Computed values

crystal	symmetry	system	theory	result	lab value
Al1 Cd2 O4	No. 227	-	DFT (PBE)	volumetric mass density 5.874 g/cm3; average nearest-neighbor distance ⟨d_NN⟩ 1.956 Å; lattice constant a 8.939 Å; average Cd-site bond length (6 nearest neighbors) 2.305 Å	-
Al1 Li3 Sr1 Te4	No. 215	-	HSEsol	calculated lowest direct bandgap 2.154 eV	-
B1 In1 N2	No. 156	P = 4 GPa	DFT (PBEsol)	cell volume per atom 10 A^3/atom	-
S6 Ta2 W1	No. 8	+0.75% isotropic strain within the (001) plane	PBE+D3(BJ)	lattice constant a 5.683 Å; b-axis lattice constant 9.845 Å; cell length c 6.209 Å; volumetric mass density 7.411 g/cm3; average nearest-neighbor distance ⟨d_NN⟩ 2.433 Å; minimum distance from W to its nearest neighbors 2.423 Å	-
ordered Sn0.5Si0.5O2	No. 3	+1.2% isotropic strain within the (100) plane	HSE06@PBE	calculated lowest direct bandgap 3.990 eV	-
Cd1 Pb1 S1 Te1	No. 160	-	PET-OMat-S (machine-learned potential)	cell volume per atom 28 A^3/atom	-
Al2 Si2 Sr1	No. 164	+2% [0001] uniaxial strain, lateral dimensions fixed	PW91	electronic DOS in a window of about ±0.2 eV centered on the Fermi energy 0.122 states/eV per atom	-
monteponite (CdO)	-	-	DFT (PBE)	cell volume per atom 14 A^3/atom	volume = 12.94 Å³/atom (diffraction)
C1 Cr1 N1 Ta1	No. 156	-	SevenNet-0 (machine-learned potential)	enthalpy of formation -0.4 eV atom⁻¹	-
W5Mo3	P2	at 16 GPa	AM05	electronic DOS in a window of about ±0.2 eV centered on the Fermi energy 0.487 states/eV per atom	-
Hf1 O4 W1	No. 7	uniaxial strain ∥ [001]: +1%	DFT (PBEsol)	cell volume per atom 11 A^3/atom	-
Bi1 Cl1 Te1	No. 186	+1.6% isotropic strain within the (0001) plane	PBE+D3(BJ)	lowest zone-center optical phonon frequency (negative if imaginary) 19.95 cm⁻¹	-